AgGeBr3 (R3c)
functional: hybrid DFT (HSE06)
calculated band gap: 2.66 eV

CuPt-ordered GaAs0.5P0.5
functional: DFT (r2SCAN)
total magnetic moment per atom: 0.00 μB/atom

ZrO2 (P-421m)
functional: hybrid DFT (HSE06)
calculated minimum direct energy gap: 4.89 eV
lab value: ZrO2 (monoclinic, P21/c): smallest direct gap 5.3 eV (electron energy loss spectroscopy)

NaBeBO3 (P63/m)
functional: DFT (r2SCAN)
total (electronic + ionic) dielectric constant: 5.0

orthorhombic InS (Pnnm)
functional: r2SCAN+rVV10
me*: 0.30 m_0
lab value: electron mass 0.4 m_e (orthorhombic)

AlGeS3 (#148)
functional: r2SCAN+D4
crystal density: 3.27 g/cm3
formation energy with respect to competing phases: 47 meV/atom

MgRh4Ir4 (#139)
functional: DFT (r2SCAN)
enthalpy of formation: -0.06 eV/atom

Sr3O(O2)2 (#12)
functional: DFT (r2SCAN)
formation energy with respect to competing phases: 31 meV/atom

CsSrAs (#62)
functional: HSE06+D3
volume: 35.2 Å3/atom

beta-tellurium monoiodide (#12)
functional: hybrid DFT (HSE06)
calculated band gap: 1.26 eV
lab value: band gap 0.78 eV (β, single crystal, thermal gap from conductivity, electrical conductivity vs temperature)

RbGeF3 (#11)
functional: DFT (r2SCAN)
electronic contribution to the dielectric constant: 2.35
lowest zone-centre optical mode frequency: 42 cm⁻¹
ω_max(Γ) with LO–TO splitting: 582 cm⁻¹

ordered TiSb0.5P0.5 (#194)
functional: DFT (r2SCAN)
r2SCAN square-wire resistivity ρ (w = 8 nm, T = 300 K): 64.2 μΩ·cm